DFT results

an estimate of Ce³⁺'s light (PBEsol ΔSCF and a learned potential's force constants, scaled to measurement) predicts that yttrium magnesium sulfide (Y2MgS4) (space group Pnma, No. 62) has a predicted energy of the 5d–4f luminescence of Ce³⁺ of 2.46 eV.

an estimate of Ce³⁺'s light (r²SCAN+U ΔSCF and a learned potential's force constants, scaled to measurement) gives SrZnSiS4 (space group Ama2, No. 40) a predicted energy of the 5d–4f luminescence of Ce³⁺ of 3.00 eV.

an estimate of Ce³⁺'s light (r²SCAN+U ΔSCF and a learned potential's force constants, scaled to measurement) gives rubidium calcium hydride (Rb2CaH4) (space group I4/mmm, No. 139) a predicted energy of the 5d–4f luminescence of Ce³⁺ of 1.89 eV.

an estimate of Ce³⁺'s light (r²SCAN+U ΔSCF and a learned potential's force constants, scaled to measurement) gives scheelite-type BaWO4 (space group I41/a) a predicted energy of the 5d–4f luminescence of Ce³⁺ of 3.66 eV.

an estimate of Ce³⁺'s light (r²SCAN+U ΔSCF and a learned potential's force constants, scaled to measurement) predicts that BaSrSiS4 (space group P21/m, No. 11) has a predicted energy of the 5d–4f luminescence of Ce³⁺ of 2.65 eV.

an estimate of Ce³⁺'s light (r²SCAN+U ΔSCF and a learned potential's force constants, scaled to measurement) gives Ca4Al2Si2O11 (space group C2, No. 5) a predicted energy of the 5d–4f luminescence of Ce³⁺ of 3.42 eV.

an estimate of Ce³⁺'s light (r²SCAN+U ΔSCF and a learned potential's force constants, scaled to measurement) predicts that GdClF2 (space group Cmcm) has a predicted energy of the 5d–4f luminescence of Ce³⁺ of 4.32 eV.

an estimate of Ce³⁺'s light (r²SCAN+U ΔSCF and a learned potential's force constants, scaled to measurement) predicts that cesium lanthanum iodide (Cs3LaI6) (space group P42/m, No. 84) has a predicted energy of the 5d–4f luminescence of Ce³⁺ of 3.08 eV.

an estimate of Ce³⁺'s light (PBEsol ΔSCF and a learned potential's force constants, scaled to measurement) predicts that lanthanum zirconate pyrochlore has a predicted energy of the 5d–4f luminescence of Ce³⁺ of 3.36 eV.

an estimate of Ce³⁺'s light (PBEsol ΔSCF and a learned potential's force constants, scaled to measurement) predicts that CaBiO2Cl (space group P21/m, No. 11) has a predicted energy of the 5d–4f luminescence of Ce³⁺ of 3.09 eV.

an estimate of Ce³⁺'s light (r²SCAN+U ΔSCF and a learned potential's force constants, scaled to measurement) gives barium hafnium oxide (Ba2HfO4) (space group I4/mmm, No. 139) a predicted energy of the 5d–4f luminescence of Ce³⁺ of 3.14 eV.

an estimate of Ce³⁺'s light (PBEsol ΔSCF and a learned potential's force constants, scaled to measurement) gives Sr2BN2I (space group P21/m, No. 11) a predicted energy of the 5d–4f luminescence of Ce³⁺ of 2.62 eV.

an estimate of Ce³⁺'s light (r²SCAN+U ΔSCF and a learned potential's force constants, scaled to measurement) predicts that strontium gallium sulfide (Sr8Ga16S31) (space group P1, No. 1) has a predicted energy of the 5d–4f luminescence of Ce³⁺ of 2.45 eV.

an estimate of Ce³⁺'s light (r²SCAN+U ΔSCF and a learned potential's force constants, scaled to measurement) gives barium hexathiohypodiphosphate (space group P21/c, No. 14) a predicted energy of the 5d–4f luminescence of Ce³⁺ of 3.23 eV.

an estimate of Ce³⁺'s light (PBEsol ΔSCF and a learned potential's force constants, scaled to measurement) gives strontium selenite (space group Pnma, No. 62) a predicted energy of the 5d–4f luminescence of Ce³⁺ of 3.36 eV.

an estimate of Ce³⁺'s light (r²SCAN+U ΔSCF and a learned potential's force constants, scaled to measurement) gives strontium magnesium gallium nitride (SrMg2Ga2N4) (space group C2/m, No. 12) a predicted energy of the 5d–4f luminescence of Ce³⁺ of 2.32 eV.